compound & space group & case & functional & remark & result & lab value \\
\hline
Al4ZrTi2O12 & R-3 & -3% uniaxial strain along [11-20] & r²SCAN & doubtful & harmonic average of the effective mass of holes over crystal directions 1.035 m_0 & - \\
Sc4CoRu3C8 & I-42m & - & PBEsol & - & calculated E$_{g}$ 0.00 eV & - \\
Nb4Ga3 & I4/mmm & - & PBEsol & - & enthalpy of formation -0.19 eV atom⁻¹ & - \\
Mn$_{2}$FeGa & P4/mmm & - & PBEsol & - & density of states N(E) averaged over approximately E$_{F}$ ± 0.2 eV 0.826 states/eV per atom; average electron speed at the Fermi level 2.532 10⁵ m/s; spin polarization near E$_{F}$ 0.09 %; maximum local spin moment 1.914 μB; spin-orbit-induced magnetic anisotropy energy (positive for an easy axis) 0.117 meV/atom; K$_{u}$ 1.615 MJ/m³ & - \\
Ag$_{5}$Al$_{2}$ & I4/mmm & at 2.5 GPa & OFR2 & - & reflectance at 589 nm 66.23 %; refractive index n (λ = 589 nm) 1.783; extinction coefficient k at 589 nm 3.657; refractive index n (λ = 193 nm) 1.075; extinction coefficient k at 193 nm 1.323 & - \\
InBr & Cmcm & -1.5% isotropic strain within the (010) plane & HSEsol & - & calculated E$_{g}$ 0.84 eV & InBr (Cmcm): band gap = 2.13 eV (an indirect exciton gap, at 2 K, by wavelength-modulated absorption, on a single crystal) \\
LaGe$_{2}$BiO$_{6}$ & R-3m & - & PBEsol & - & calculated E$_{g}$ 0.52 eV & - \\
layered LiCrO$_{2}$ & R-3m & ferromagnetic (11-20) sheets with alternating magnetization & PBE0 & - & maximum local spin moment 2.841 μB & LiCrO2 (R-3m): ordered moment = 2.68 μB (for Cr, give or take 0.13) \\